{"compound": "diamond-cubic silicon", "space_group": "Fd3̄m", "system": "10 GPa", "method": "PET-MAD-S 1.6 (machine-learned potential)", "V/N [Å³/atom]": 18.4, "lab value": "Si (Fd-3m) at ambient pressure: volume = 20.02 Å³/atom (diffraction)"}
{"compound": "HfZr2TiO8", "space_group": "I-4", "system": "+1.5% biaxial strain in the (110) plane, other dimensions held", "method": "DFT-PBE", "⟨d_NN⟩ [Å]": 1.988, "minimum first-shell distance around Ti [Å]": 1.860, "longest Ti–X distance (X = first-shell neighbor) [Å]": 1.879}
{"compound": "Sn₂S₂SeTe", "space_group": "P3m1", "system": "under biaxial strain of +1% in the (0001) plane", "method": "PBE+D3", "V/N [Å³/atom]": 26.6}
{"compound": "2H-tungsten diselenide", "method": "optB88-vdW", "softest optical mode frequency at q = 0 (negative if unstable) [1/cm]": 21.33}
{"compound": "SiC₃", "space_group": "R3m", "system": "under biaxial strain of +0.75% in the (0001) plane", "method": "GFN1-xTB (tight binding)", "computed E_g (direct) [eV]": 3.137}
{"compound": "In3BAs4", "space_group": "Pm", "method": "PET-OMat-S (machine-learned potential)", "remark": "without LO-TO splitting", "top zone-centre optical mode [1/cm]": 556}
{"compound": "InGaAlP₃", "space_group": "P3m1", "system": "under biaxial strain of -1% in the (0001) plane", "method": "HSE06@PBE", "computed E_g [eV]": 1.84}
{"compound": "cobalt monogermanide (CoGe)", "space_group": "P3̄m1", "method": "DFT-PBEsol", "ρ [g cm⁻³]": 7.935, "⟨d_NN⟩ [Å]": 2.498, "unit cell dimension a [Å]": 2.720, "lattice parameter c [Å]": 12.89, "avg. NN distance at the Ge site (12 neighbors) [Å]": 2.804, "lab value": "CoGe (Ni3Sn4 type, C2/m): density = 8.24 g/cm³ (pycnometric)"}
{"compound": "indium(III) sulfide (In₂S₃)", "space_group": "Cc", "method": "DFT-PBE", "remark": "without LO-TO splitting", "top zone-centre optical mode [1/cm]": 340, "lab value": "In2S3 (beta, I41/amd): highest zone-centre phonon = 368 cm⁻¹ (300 K, Raman)"}
{"compound": "Pb₃GeS₄", "space_group": "P4/mmm", "method": "DFT-HSE06", "computed E_g (direct) [eV]": 0.689}
{"compound": "Fe3Pt3PdNi5", "space_group": "Pm", "system": "+1.5% uniaxial strain along [100], other dimensions held", "method": "DFT-PBE", "⟨d_NN⟩ [Å]": 2.551, "minimum first-shell distance around Fe [Å]": 2.487, "longest Fe–X distance (X = first-shell neighbor) [Å]": 2.867}
{"compound": "TaMo₃CN", "space_group": "Cm", "method": "DFT-PBEsol", "formation enthalpy [eV atom⁻¹]": -0.36}
{"compound": "Mg₂C₂O₃Se₃", "space_group": "C2", "method": "DFT-PBE", "static dielectric constant": 7.9}
{"compound": "SnSiO₄", "space_group": "Cmmm", "system": "under biaxial strain of +2.4% in the (010) plane", "method": "MACE-MPA-0 (machine-learned potential)", "remark": "without LO-TO splitting", "top zone-centre optical mode [1/cm]": 791}
{"compound": "TaNbTiN₃", "space_group": "P6̄", "method": "DFT-PBEsol", "near-Fermi-level density of states (DOS, window half-width ≈ 0.4 eV) [states/eV per atom]": 0.255}
{"compound": "half-Heusler ErNiSb", "system": "biaxially strained by -2.25% in the (001) plane, cell otherwise fixed", "method": "DFT (LDA)", "mean magnitude of the group velocity on the Fermi surface [10⁵ m/s]": 0.430, "spin polarization near E_F [%]": -93.94, "maximum atom-resolved spin moment [Bohr magnetons]": 2.595}